Calculated properties

crystal & space group & system & theory & remark & result & expt. \\
\hline
intermetallic Au$_{5}$Al & P4/mmm & biaxially strained by -0.8% in the (001) plane & DFT (r2SCAN) & - & volume 17.1 Å³ per atom & - \\
intermetallic HfMoNb & P3m1 & - & DFT (PBEsol) & - & bulk modulus 174 GPa & - \\
Pd6AuCu2Sn3 & Pmmm & -2.25% biaxial strain in the (010) plane & DFT (r2SCAN) & - & lowest optical phonon at the zone centre (negative if imaginary) 53.51 cm⁻¹ & - \\
silicon(IV) oxide (SiO$_{2}$) & P6$_{3}$22 & - & DFT (PBEsol) & - & onset of strong absorption (10 per μm) 7.710 eV; reflectance at 589 nm 4.003 %; refractive index at 589 nm 1.500; extinction coefficient at 589 nm 0.000; refractive index at 193 nm 1.674; extinction coefficient at 193 nm 0.003 & SiO2 (quartz): refractive index = 1.544 (at 589 nm, single tabulated index) \\
MnB & I41/amd & at 10 GPa & DFT (r2SCAN) & - & net moment 1.07 μB per atom & MnB (Pnma) at ambient pressure: saturation moment per atom = 0.97 μB (0 K) \\
rock salt zinc telluride & Fm-3m & - & AM05 & - & density of states within about 0.2 eV of the Fermi level 0.508 states/eV per atom; mean Fermi velocity 6.615 10⁵ m/s & - \\
Lu3CuO6 & P-1 & +1.5% uniaxial strain along [010] & DFT (PBEsol) & doubtful & hole mass (harmonic mean over directions) 1.286 m_e & - \\
MnAu5Ag2 & I4/mmm & - & DFT (PBEsol) & - & lowest optical phonon at the zone centre (negative if imaginary) 58.90 cm⁻¹ & - \\
Ga$_{2}$MnS$_{2}$Se$_{2}$ & P1 & - & DFT (r2SCAN) & - & bulk modulus 42 GPa & - \\
MAX-phase InNZr$_{2}$ & - & - & SCAN & - & density of states within about 0.2 eV of the Fermi level 0.393 states/eV per atom & - \\
intermetallic Ca$_{2}$Ir$_{2}$Al & Immm & uniaxial strain ∥ [001]: +0.75% & SCAN+rVV10 & - & computed band gap 0.00 eV & - \\
Cr2NiIr5 & I4/mmm & - & PET-OMat-S (machine-learned potential) & - & shear modulus (Hill average) 169.0 GPa; Young's modulus (Hill average) 422.7 GPa; elastic constant C11 550.2 GPa; elastic constant C12 105.2 GPa; elastic constant C13 202.8 GPa; elastic constant C33 421.5 GPa & - \\
potassium tantalum bromide K$_{2}$TaBr$_{6}$ & Fm-3m & uniaxial strain ∥ [110]: -1.2% & MACE-MPA-0 (machine-learned potential) & - & energy relative to the unstrained cell 0.182 meV/atom; uniaxial stress, positive in tension -0.154 GPa & - \\
intermetallic Ni$_{6}$PtPd & Fm-3m & - & PET-OMat-S (machine-learned potential) & - & longitudinal speed of sound in a polycrystal 5.242 km/s; transverse speed of sound in a polycrystal 2.738 km/s; elastic Debye temperature 397.7 K & - \\
intermetallic PtAuPb$_{2}$ & P-3m1 & - & DFT (LDA) & doubtful: it includes the strain energy of another functional's geometry & energy of formation -0.12 eV per atom & - \\
ZrAl2 & P6222 & - & DFT (r2SCAN) & - & density 4.159 g/cm³; mean distance to the nearest neighbour 2.851 Å; lattice constant a 5.214 Å; lattice constant c 7.385 Å; mean distance from the Al site to its 14 nearest neighbours 3.149 Å & ZrAl2 (P63/mmc): density = 4.561 g/cm³ (X-ray density) \\
PSeSn & Pnna & biaxially strained by -3% in the (001) plane, cell otherwise fixed & r2SCAN+rVV10 & - & hole mass (harmonic mean over directions) 0.514 m_e; energy relative to the unstrained cell 15.60 meV/atom; mean in-plane stress, positive in tension -3.136 GPa & - \\
intermetallic SrMnNiGa$_{2}$ & C2 & - & HISS & - & net moment 0.75 μB per atom & - \\
gold germanide Au$_{3}$Ge & Pm-3m & - & hybrid DFT (HSE06) & doubtful: it includes the strain energy of another functional's geometry & energy relative to the Pmmn structure 48.89 meV/atom & - \\
A15 V3Ge & Pm-3n & +1.5% uniaxial strain along [110] & DFT (r2SCAN) & - & volume 13.3 Å³ per atom & unstrained V3Ge (Pm-3n): volume = 13.69 Å³/atom (diffraction) \\
Bi2Se2Te & R3m & +3% biaxial strain in the (0001) plane & r2SCAN+D3(BJ) & - & energy relative to the unstrained cell 13.23 meV/atom; mean in-plane stress, positive in tension 2.240 GPa & - \\
intermetallic ScRh$_{4}$In$_{3}$ & Pmmm & uniaxial strain ∥ [010]: +1.5% & DFT (r2SCAN) & - & longest distance from Rh to its first shell of neighbours 3.327 Å; mean transverse strain -0.491 % & - \\
Eu$_{2}$H$_{3}$I & P-3m1 & - & DFT (r2SCAN) & - & largest spin moment on one atom 6.567 μB & - \\
Ir$_{2}$NiOsTa$_{2}$Zn$_{2}$ & P-4m2 & - & PET-OMat-S (machine-learned potential) & doubtful: it relaxed to a cell whose proportions differ from the given one's by over 8% & lowest optical phonon at the zone centre (negative if imaginary) 67.23 cm⁻¹ & - \\
rubidium palladium hydride Rb$_{2}$PdH$_{6}$ & Fm-3m & - & DFT (PBEsol) & - & bulk modulus 15 GPa & - \\
LaV2Si2C & P4/mmm & - & PET-MAD-S 1.6 (machine-learned potential) & - & volume 15.3 Å³ per atom & - \\
Ni3Ag6Sn2Bi & P3m1 & - & HSE03 & - & computed band gap 0.00 eV & - \\
intermetallic CrCoAl & I4mm & - & DFT (PBEsol) & - & elastic constant C13 164.4 GPa; elastic constant C33 257.5 GPa; elastic constant C44 181.8 GPa; Poisson's ratio (Hill average) 0.255; longitudinal speed of sound in a polycrystal 7.431 km/s; transverse speed of sound in a polycrystal 4.259 km/s & - \\
AgF2 & Cmce & +1% biaxial strain in the (010) plane & r2SCAN+D3(BJ) & - & density of states within about 0.2 eV of the Fermi level 0.530 states/eV per atom; energy relative to the unstrained cell 1.126 meV/atom; mean in-plane stress, positive in tension 1.443 GPa & - \\
tricalcium tungstate (Ca$_{3}$WO$_{6}$) & P2$_{1}$/c & uniaxial strain ∥ [100]: -1.2% & hybrid DFT (HSE06) & - & computed band gap 4.67 eV & unstrained Ca3WO6 (P21/c): band gap = 3.6 eV (powder, diffuse reflectance) \\
yttrium scandium aluminum nitride YScAl$_{2}$N$_{4}$ & R3m & - & DFT (r2SCAN) & - & energy of formation -1.60 eV per atom & - \\
Hf3Sn & Pm-3n & - & DFT (PBEsol) & - & density of states within about 0.2 eV of the Fermi level 1.210 states/eV per atom; shear modulus (Hill average) 42.51 GPa; Young's modulus (Hill average) 114.1 GPa; elastic constant C11 234.0 GPa; elastic constant C12 63.20 GPa; elastic constant C44 25.57 GPa & - \\